DFT results

molybdenum tetrafluoride (P2_1/c, monoclinic) by r²SCAN+U+rVV10 (remark: the magnetic order is undecided) -> largest atom-resolved magnetic moment 1.04 Bohr magnetons, μ0M 0.36 T, energy advantage of parallel spin alignment over the best alternative arrangement 0.0 meV per magnetic atom
SrCe5Ni3 (P4/mmm, tetragonal) by r2SCAN (remark: the magnetic order is undecided) -> largest atom-resolved magnetic moment 0.96 Bohr magnetons, μ0M 0.00 T, abs((N_↑ − N_↓)/(N_↑ + N_↓)) at EF 0.00 %, energy advantage of parallel spin alignment over the best alternative arrangement -1 meV per magnetic atom
RuNb2O6 (I4/mmm, tetragonal) by r2SCAN (remark: the magnetic order is undecided) -> largest atom-resolved magnetic moment 0.38 Bohr magnetons, μ0M 0.00 T, abs((N_↑ − N_↓)/(N_↑ + N_↓)) at EF 0.00 %, energy advantage of parallel spin alignment over the best alternative arrangement -1 meV per magnetic atom
Ta3Mn3C (P4/mmm, tetragonal) by r2SCAN -> largest atom-resolved magnetic moment 3.63 Bohr magnetons, μ0M 0.36 T, abs((N_↑ − N_↓)/(N_↑ + N_↓)) at EF 5 %, energy advantage of parallel spin alignment over the best alternative arrangement -131 meV per magnetic atom
V3W5Cu2 (P-3, trigonal) by r2SCAN (remark: the magnetic order is undecided) -> largest atom-resolved magnetic moment 1.88 Bohr magnetons, μ0M 0.04 T, abs((N_↑ − N_↓)/(N_↑ + N_↓)) at EF 1 %
GaRuO4 (Cmmm, orthorhombic) by r2SCAN -> largest atom-resolved magnetic moment 1.52 Bohr magnetons, energy advantage of parallel spin alignment over the best alternative arrangement -29 meV per magnetic atom
V3AlBi (P2_1/m, monoclinic) by r²SCAN+rVV10 -> largest atom-resolved magnetic moment 1.95 Bohr magnetons, μ0M 0.00 T, abs((N_↑ − N_↓)/(N_↑ + N_↓)) at EF 0.00 %
Ba6Ni2O9 (Pmmm) by r2SCAN (remark: the magnetic order is undecided) -> largest atom-resolved magnetic moment 1.06 Bohr magnetons, μ0M 0.09 T, abs((N_↑ − N_↓)/(N_↑ + N_↓)) at EF 53 %, energy advantage of parallel spin alignment over the best alternative arrangement 1.6 meV per magnetic atom
Ni2TeS2 (P-1, triclinic) by r²SCAN+rVV10 (remark: the magnetic order is undecided) -> largest atom-resolved magnetic moment 0.60 Bohr magnetons, μ0M 0.04 T, abs((N_↑ − N_↓)/(N_↑ + N_↓)) at EF 18 %, energy advantage of parallel spin alignment over the best alternative arrangement 2 meV per magnetic atom
CsRuO3(ClO3) (R-3m, rhombohedral) by r2SCAN -> largest atom-resolved magnetic moment 0.05 Bohr magnetons, μ0M 0.02 T, abs((N_↑ − N_↓)/(N_↑ + N_↓)) at EF 72 %, energy advantage of parallel spin alignment over the best alternative arrangement 7 meV per magnetic atom
LiCa3OsO6 (R-3c) by HSE06 -> largest atom-resolved magnetic moment 1.39 Bohr magnetons, μ0M 0.00 T, energy advantage of parallel spin alignment over the best alternative arrangement -28 meV per magnetic atom; vs expt.: ordered moment 2.2 μB (for Os, neutron powder diffraction)
NaMoO2 (R-3m, rhombohedral) by r²SCAN+U -> largest atom-resolved magnetic moment 1.76 Bohr magnetons, μ0M 0.00 T, energy advantage of parallel spin alignment over the best alternative arrangement -121 meV per magnetic atom
Ti8Si (Cmmm, orthorhombic) by r2SCAN (remark: the magnetic order is undecided) -> largest atom-resolved magnetic moment 0.88 Bohr magnetons, μ0M 0.02 T, abs((N_↑ − N_↓)/(N_↑ + N_↓)) at EF 26 %
BaCo2O4 (I41/a) by r2SCAN -> largest atom-resolved magnetic moment 1.67 Bohr magnetons, μ0M 0.00 T, energy advantage of parallel spin alignment over the best alternative arrangement -23 meV per magnetic atom
MgCo (P4/nmm) by r2SCAN -> largest atom-resolved magnetic moment 1.93 Bohr magnetons, μ0M 0.67 T, abs((N_↑ − N_↓)/(N_↑ + N_↓)) at EF 47 %, energy advantage of parallel spin alignment over the best alternative arrangement 23 meV per magnetic atom
GeWTe3 (C2/m, monoclinic) by r²SCAN+rVV10 -> largest atom-resolved magnetic moment 1.00 Bohr magnetons, μ0M 0.00 T, energy advantage of parallel spin alignment over the best alternative arrangement -42 meV per magnetic atom
FeCo4SiB2 (I4/mcm, tetragonal) by r2SCAN -> largest atom-resolved magnetic moment 2.70 Bohr magnetons, μ0M 0.00 T, abs((N_↑ − N_↓)/(N_↑ + N_↓)) at EF 0.00 %, energy advantage of parallel spin alignment over the best alternative arrangement -19 meV per magnetic atom
TiFeCoSi (Fm-3m) by r2SCAN (remark: the magnetic order is undecided) -> largest atom-resolved magnetic moment 1.06 Bohr magnetons, μ0M 0.00 T, abs((N_↑ − N_↓)/(N_↑ + N_↓)) at EF 0.00 %, energy advantage of parallel spin alignment over the best alternative arrangement 0.0 meV per magnetic atom; vs expt.: TiFeCoSi (F-43m): saturation moment per atom 0.3108 μB (magnetometry)
NiPd3 (P63/mmc) by r2SCAN -> largest atom-resolved magnetic moment 1.24 Bohr magnetons, μ0M 0.43 T, abs((N_↑ − N_↓)/(N_↑ + N_↓)) at EF 71 %, energy advantage of parallel spin alignment over the best alternative arrangement 43 meV per magnetic atom
Cu4ZrO4 (P-1, triclinic) by r2SCAN -> largest atom-resolved magnetic moment 0.60 Bohr magnetons, μ0M 0.00 T, abs((N_↑ − N_↓)/(N_↑ + N_↓)) at EF 0.00 %, energy advantage of parallel spin alignment over the best alternative arrangement -34 meV per magnetic atom
LiMn2FeO4 (Ama2, orthorhombic) by r²SCAN+U -> largest atom-resolved magnetic moment 3.92 Bohr magnetons, μ0M 0.00 T, energy advantage of parallel spin alignment over the best alternative arrangement -233.5 meV per magnetic atom
Y2CoNi9 (Pmma, orthorhombic) by r2SCAN -> largest atom-resolved magnetic moment 1.90 Bohr magnetons, μ0M 0.37 T, abs((N_↑ − N_↓)/(N_↑ + N_↓)) at EF 56 %, energy advantage of parallel spin alignment over the best alternative arrangement 31 meV per magnetic atom
SrCrSb (P4/nmm, tetragonal) by r²SCAN+rVV10 -> largest atom-resolved magnetic moment 3.92 Bohr magnetons, μ0M 0.00 T, energy advantage of parallel spin alignment over the best alternative arrangement -341 meV per magnetic atom
Au2RuMoO6 (P3, trigonal) by r2SCAN (remark: the magnetic order is undecided) -> largest atom-resolved magnetic moment 1.32 Bohr magnetons, μ0M 0.07 T, abs((N_↑ − N_↓)/(N_↑ + N_↓)) at EF 14 %, energy advantage of parallel spin alignment over the best alternative arrangement -35 meV per magnetic atom